{"compound": "CaSiN2", "space_group": "Cmce, no. 64", "method": "r²SCANh", "calculated band-gap energy [eV]": 3.31, "lab value": "CaSiN2 (Pbca): optical gap = 4.5 eV (at an unstated temperature, by diffuse reflectance)"}
{"compound": "Ti3Nb2MoB4", "space_group": "Amm2, no. 38", "method": "r²SCAN", "calculated band-gap energy [eV]": 0.00}
{"compound": "Ag2PdO2", "space_group": "Immm, no. 71", "method": "HSEsol", "calculated band-gap energy [eV]": 1.02}
{"compound": "CdCr2Te4", "space_group": "Fd-3m, no. 227", "method": "HSE", "calculated band-gap energy [eV]": 0.38}
{"compound": "CuCrZrSe4", "space_group": "Imma", "method": "r²SCAN", "calculated band-gap energy [eV]": 0.07}
{"compound": "Cu2MgSiSeS3", "space_group": "Cm, no. 8", "method": "DD-r²SCANH with spin-orbit coupling", "calculated band-gap energy [eV]": 3.06}
{"compound": "Y4Al4O11", "space_group": "P1", "method": "HSE", "calculated band-gap energy [eV]": 2.77}
{"compound": "La2Si3O9", "space_group": "P63/m", "method": "HSE", "calculated band-gap energy [eV]": 6.09}